Within GW (G₀W₀@PBEsol), θ-Al2O3 in C2/m (+1.5% equibiaxial strain in (001)) is found to have a computed smallest direct gap of 7.015 eV. In experiments on unstrained Al2O3 (R-3c), the band gap is 8.8 eV.